MgNiO3 [R-3], gap: own, wavelength: 589, thickness: 500 by r2SCAN with independent particles and r2SCAN's gap, where absorption reaches 1 per μm (remark: by direct transitions alone, 0.10 eV above the indirect gap) => photon energy at which the absorption coefficient reaches 1 μm⁻¹ 1.73 eV
Cs2LiRhCl6 [Fm-3m] by r2SCAN+rVV10 => calculated density 3.91 g/cc, E_coh per atom 3.46 eV/atom
Rb3BN2 [C2/c], gap: HSE06, wavelength: 589, thickness: 500 by r2SCAN with independent particles and HSE06's gap, at 589 nm => index of refraction at λ = 589 nm (if hν is below the direct bandgap) 1.90, Δn at 589 nm (for hν < direct Eg) 0.188
antifluorite rubidium sulphide by r2SCAN+rVV10 => formation energy -1.23 eV/atom [expt.: formation enthalpy -362 kJ/mol (298 K, thermochemical tables)]
BeGeO3 [Cc] by HSE06 hybrid DFT => computed band gap Eg 5.65 eV
TlTeO2F [Cm] by DFT-LDA => average volume per atom 17.1 Å^3/atom
CsTlMoO4 [I-4] by r2SCAN meta-GGA (remark: without LO-TO splitting) => highest optical phonon frequency at Γ 891 cm^-1
RbSbClF5 [Cmcm] by DFT (PBEsol) => magnetization M 0.00 μ_B/atom
ordered K0.5Li0.5BeF3 [C2/m] by a learned potential, on a structure that the potential relaxed and DFT didn't => mean atomic volume of the structure optimised with a machine-learned potential and not with DFT 15.84 Å^3/atom, MLIP formation energy (MLIP-relaxed structure, no DFT relaxation) -3.373 eV/atom, MLIP energy above competing phases (MLIP-relaxed structure, no DFT relaxation) 67 meV/atom
Ba2ZnTeO6 [C2/m] by r2SCAN meta-GGA => ε(0) 18.4
neodymium oxybromide [P4/nmm] by HSE06 hybrid DFT (remark: 4f levels left out) => computed band gap Eg 5.68 eV
Na3As-type rubidium antimonide by self-consistent phonons (a learned potential corrected by r2SCAN+rVV10, on DFT's structure as the potential relaxed it when warm) => anharmonicity score σ^A at 300 K from SCPH using an r2SCAN+rVV10-corrected MLIP 0.35